DFT results

When Al5GaN6 [No. 157] (uniaxial strain ε = -3% along [0001]) is calculated with GGA-PBEsol, the softest optical mode frequency at q = 0 (negative if unstable) is 207.4 1/cm, the average ε_∞ is 4.709, the static refractive index n(0) averaged over directions is 2.170 and the birefringence n_∥ − n_⊥ relative to the optic axis is 0.039.
We ran PET-OMAD-S (machine-learned potential) on WMoGe2Si2 [Amm2] and found that its softest optical mode frequency at q = 0 (negative if unstable) is 108.2 1/cm.
When cubic CsCdCl3 [Pm-3m] (+2% biaxial strain in the (001) plane) is calculated with GGA-PBEsol, the softest optical mode frequency at q = 0 (negative if unstable) is 46.31 1/cm, the average ε_∞ is 3.547, the static refractive index n(0) averaged over directions is 1.883 and the birefringence n_∥ − n_⊥ relative to the optic axis is 0.003. As measured, unstrained CsCdCl3 (P63/mmc) has a refractive index of 1.75 (at 589 nm, along c, grain immersion in white light).
When KSbSe2 [No. 13] (-4.5% (100) biaxial strain, out-of-plane dimension fixed) is calculated with GGA-PBE, the softest optical mode frequency at q = 0 (negative if unstable) is 22.01 1/cm.
We ran MACE-MPA-0 (machine-learned potential) on TaMoO4 [P21/c] (remark: doubtful: it relaxed to a cell whose proportions differ from the given one's by over 8%) and found that its softest optical mode frequency at q = 0 (negative if unstable) is 47.18 1/cm.
When Fe6PdNi [No. 123] is calculated with EAM (force field) (remark: doubtful: it relaxed to a cell whose proportions differ from the given one's by over 8%), the softest optical mode frequency at q = 0 (negative if unstable) is 104.0 1/cm.
We ran PET-OMat-S (machine-learned potential) on HfZr2TaSi4 [No. 25] and found that its softest optical mode frequency at q = 0 (negative if unstable) is -52.15 1/cm.
When a two-dimensional crystal of ordered GaTe0.5Se0.5 (isotropic in-plane strain of +1%) is calculated with GGA-PBEsol, the softest optical mode frequency at q = 0 (negative if unstable) is 47.96 1/cm.
When anatase TiO2 [I41/amd] (-3% biaxial strain in the (110) plane, other dimensions held) is calculated with PET-OMat-S (machine-learned potential), the softest optical mode frequency at q = 0 (negative if unstable) is 142.1 1/cm.
When BN [No. 42] (uniaxial strain ε = -1.2% along [100]) is calculated with GFN1-xTB (tight binding), the softest optical mode frequency at q = 0 (negative if unstable) is 630.2 1/cm.
We ran GGA-PBEsol on layered alpha-LiAlO2 (under biaxial strain of +0.5% in the (0001) plane) and found that its softest optical mode frequency at q = 0 (negative if unstable) is 252.2 1/cm and its average ε_∞ is 3.121.
We ran GGA-PBEsol on ordered YSc0.5Ga0.5N2 [No. 10] and found that its softest optical mode frequency at q = 0 (negative if unstable) is -75.09 1/cm.
When NiAs-type SnCu is calculated with r²SCAN, the softest optical mode frequency at q = 0 (negative if unstable) is 109.1 1/cm.
When ordered Hf0.25Ti0.25Zr0.5Se2 [No. 21] is calculated with MACE-MPA-0 (machine-learned potential), the softest optical mode frequency at q = 0 (negative if unstable) is -90.14 1/cm.
We ran GGA-PBEsol on SrZrO3 [P4mm] (on the lattice of SrTiO3) and found that its softest optical mode frequency at q = 0 (negative if unstable) is -130.1 1/cm, its average ε_∞ is 4.664, its static refractive index n(0) averaged over directions is 2.160 and its birefringence n_∥ − n_⊥ relative to the optic axis is -0.021.
We ran PET-MAD-S 1.6 (machine-learned potential) on beta-Sn3N4 [P63/m] (+3% biaxial strain in the (0001) plane) and found that its softest optical mode frequency at q = 0 (negative if unstable) is 61.57 1/cm.